Within SevenNet-0 (machine-learned potential), CaGd3Se4 (Cmmm) (remark: not the ground state) is found to have a volume of 25.2 Å³/atom.
Within r²SCAN, Pd4AuCuSn2 (Pmmm) (-4.5% biaxial strain in the (001) plane) is found to have a volume of 15.7 Å³/atom.
Y$_3$Ga$_3$Zn$_2$N$_2$ (R$\bar{3}$m) was studied in GGA-PBEsol, where its volume equals 18.7 Å³/atom.
epsilon-In$_2$S$_3$ was studied in GGA-PBEsol, where its volume equals 22.0 Å³/atom. In the lab, it shows a volume of 21.83 Å³/atom (diffraction).